Computed values

formula, symmetry, system, theory, remark, result, observed
CoFe₃, Cmmm, -, DFT-PBE, -, unit cell dimension a 2.837 angstrom; b-axis lattice constant 4.029 angstrom; unit cell dimension c 8.048 angstrom; mass per unit volume 8.175 g/cm3; nearest-neighbor distance averaged over all atoms 2.453 angstrom; distance from iron to the closest atom in its first coordination shell 2.449 angstrom, -
Si₂TaZr, Pmmm, at 4 GPa, DFT-PBE, -, unit cell dimension a 3.716 angstrom; b-axis lattice constant 3.786 angstrom; unit cell dimension c 4.692 angstrom; mass per unit volume 8.260 g/cm3; nearest-neighbor distance averaged over all atoms 2.652 angstrom; distance from tantalum to the closest atom in its first coordination shell 2.652 angstrom, -
O₂Si, P6₂22, [0001] axis strained uniaxially by +1%, DFT (r2SCAN), -, unit cell dimension a 5.041 angstrom; unit cell dimension c 5.600 angstrom; mass per unit volume 2.429 g/cm3; nearest-neighbor distance averaged over all atoms 1.610 angstrom; distance from silicon to the closest atom in its first coordination shell 1.610 angstrom; distance from silicon to the furthest atom in its first coordination sphere 1.610 angstrom, "unstrained O2Si (β-quartz, P6222): a = 5.01, c = 5.446 Å, density 2533 kg/m³, or 2.533 g/cm³ (high-temperature phase)"
L12 ScPd3, Pm-3m, -, DFT-PBE, -, unit cell dimension a 4.009 angstrom; mass per unit volume 9.389 g/cm3; nearest-neighbor distance averaged over all atoms 2.835 angstrom, a = 3.969 Å (diffraction)
LiCrAsO4, Pnma, -, PBE+U, -, unit cell dimension a 9.706 angstrom; b-axis lattice constant 6.463 angstrom; unit cell dimension c 5.192 angstrom, -
GeSi3O8, P2/m, +1% biaxial strain in the (001) plane, DFT-PBEsol, -, unit cell dimension a 4.290 angstrom; b-axis lattice constant 2.761 angstrom; unit cell dimension c 8.438 angstrom; mass per unit volume 4.733 g/cm3; nearest-neighbor distance averaged over all atoms 1.800 angstrom; distance from germanium to the closest atom in its first coordination shell 1.851 angstrom, -
Br₃K₄Sb₃, Cm, -, DFT-PBEsol, -, unit cell dimension a 9.233 angstrom; b-axis lattice constant 8.439 angstrom; unit cell dimension c 10.10 angstrom; mass per unit volume 3.513 g/cm3; nearest-neighbor distance averaged over all atoms 3.062 angstrom; lattice angle β of the conventional cell 113.8 °, -
O₄SiTi, P6₃mc, +1% isotropic strain within the (0001) plane, DFT-PBEsol, -, unit cell dimension a 5.666 angstrom; unit cell dimension c 9.039 angstrom; mass per unit volume 1.850 g/cm3; nearest-neighbor distance averaged over all atoms 1.664 angstrom; distance from oxygen to the closest atom in its first coordination shell 1.637 angstrom; distance from oxygen to the furthest atom in its first coordination sphere 1.809 angstrom, -
Ca3Ag3SbPAs, P-6, -, DFT-PBEsol, -, unit cell dimension a 7.158 angstrom; unit cell dimension c 4.304 angstrom; mass per unit volume 5.838 g/cm3; nearest-neighbor distance averaged over all atoms 2.790 angstrom; distance from antimony to the closest atom in its first coordination shell 2.810 angstrom; distance from antimony to the furthest atom in its first coordination sphere 3.113 angstrom, -
Cu3In2AlO6, C2/m, at 3 GPa, DFT-PBE, -, unit cell dimension a 11.68 angstrom; b-axis lattice constant 3.149 angstrom; unit cell dimension c 9.457 angstrom; mass per unit volume 5.949 g/cm3; nearest-neighbor distance averaged over all atoms 1.910 angstrom; distance from oxygen to the closest atom in its first coordination shell 1.821 angstrom, -
Ni3Al4, C2/m, -2.4% uniaxial strain along [100], DFT-PBEsol, -, unit cell dimension a 10.97 angstrom; b-axis lattice constant 3.851 angstrom; unit cell dimension c 4.843 angstrom; mass per unit volume 4.843 g/cm3; nearest-neighbor distance averaged over all atoms 2.385 angstrom; distance from nickel to the closest atom in its first coordination shell 2.355 angstrom, -
zinc-blende BP, F-43m, -, DFT-PBE, -, unit cell dimension a 4.546 angstrom; mass per unit volume 2.954 g/cm3; nearest-neighbor distance averaged over all atoms 1.969 angstrom; distance from phosphorus to the closest atom in its first coordination shell 1.969 angstrom; distance from phosphorus to the furthest atom in its first coordination sphere 1.969 angstrom, "a = 4.538 Å (sphalerite, 298 K, low-temperature form), density 2.97 g/cm³ (sphalerite, theoretical (X-ray) density)"
Sc5AlN6, P-3m1, -, DFT-PBEsol, -, unit cell dimension a 3.118 angstrom; unit cell dimension c 15.21 angstrom; mass per unit volume 4.355 g/cm3; nearest-neighbor distance averaged over all atoms 2.194 angstrom, -
Pt8GeSi7, Cm, +1% biaxial strain in the (010) plane, DFT-PBE, -, unit cell dimension a 12.19 angstrom; b-axis lattice constant 7.210 angstrom; unit cell dimension c 5.732 angstrom; mass per unit volume 12.07 g/cm3; nearest-neighbor distance averaged over all atoms 2.456 angstrom; distance from germanium to the closest atom in its first coordination shell 2.539 angstrom, -
Cl₆CsRbScTl, F-43m, -, DFT-PBEsol, -, unit cell dimension a 10.89 angstrom; mass per unit volume 3.499 g/cm3; nearest-neighbor distance averaged over all atoms 2.795 angstrom, -
Co₂Ga₃NaO₈, Pmna, -, PBE+U, -, unit cell dimension a 5.997 angstrom; b-axis lattice constant 6.032 angstrom; unit cell dimension c 8.319 angstrom, -
As₃Ga₃In₄Sb₄, Cm, at 1.5 GPa, DFT (r2SCAN), -, unit cell dimension a 18.89 angstrom; b-axis lattice constant 4.342 angstrom; unit cell dimension c 10.58 angstrom; mass per unit volume 5.701 g/cm3; nearest-neighbor distance averaged over all atoms 2.581 angstrom; distance from indium to the closest atom in its first coordination shell 2.624 angstrom, -
GeSi₆Sn, R3m, -, DFT-PBE, -, unit cell dimension a 7.987 angstrom; unit cell dimension c 9.758 angstrom; mass per unit volume 3.325 g/cm3; nearest-neighbor distance averaged over all atoms 2.422 angstrom, -
Fe₅Mo₃, Im-3m, -, DFT-PBE, -, unit cell dimension a 5.936 angstrom; mass per unit volume 9.002 g/cm3; nearest-neighbor distance averaged over all atoms 2.571 angstrom; distance from molybdenum to the closest atom in its first coordination shell 2.571 angstrom; distance from molybdenum to the furthest atom in its first coordination sphere 2.571 angstrom, -
AsClMg₂, P3m1, -1.2% isotropic strain within the (0001) plane, DFT-PBEsol, -, unit cell dimension a 3.984 angstrom; unit cell dimension c 6.536 angstrom; mass per unit volume 2.939 g/cm3; nearest-neighbor distance averaged over all atoms 2.525 angstrom; distance from arsenic to the closest atom in its first coordination shell 2.567 angstrom; distance from arsenic to the furthest atom in its first coordination sphere 2.656 angstrom, -
Co₂Ni₂RuSi₁₀, R3m, +2.4% isotropic strain within the (0001) plane, DFT-PBEsol, -, unit cell dimension a 3.872 angstrom; unit cell dimension c 46.63 angstrom; mass per unit volume 5.080 g/cm3; nearest-neighbor distance averaged over all atoms 2.313 angstrom; distance from cobalt to the closest atom in its first coordination shell 2.240 angstrom; distance from cobalt to the furthest atom in its first coordination sphere 2.358 angstrom, -
pseudobrookite-type MgO₅Ti₂, -, -, DFT-PBE, -, unit cell dimension a 3.755 angstrom; b-axis lattice constant 9.814 angstrom; unit cell dimension c 10.12 angstrom; mass per unit volume 3.565 g/cm3; nearest-neighbor distance averaged over all atoms 1.900 angstrom; distance from oxygen to the closest atom in its first coordination shell 1.814 angstrom, "a = 3.745, b = 9.749, c = 9.991 Å (powder XRD, on the paper's own axes), density 3.66 g/cm³ (theoretical full density)"
AgCoO₂, P4/mmm, -, DFT-PBE, not the ground state, unit cell dimension a 3.073 angstrom; unit cell dimension c 4.875 angstrom; mass per unit volume 7.173 g/cm3; nearest-neighbor distance averaged over all atoms 2.173 angstrom; distance from silver to the closest atom in its first coordination shell 2.173 angstrom; distance from silver to the furthest atom in its first coordination sphere 2.438 angstrom, -
Al₈BaSr, Cmmm, -, DFT-PBE, -, unit cell dimension a 6.373 angstrom; b-axis lattice constant 11.31 angstrom; unit cell dimension c 6.409 angstrom; mass per unit volume 3.169 g/cm3; nearest-neighbor distance averaged over all atoms 2.837 angstrom, -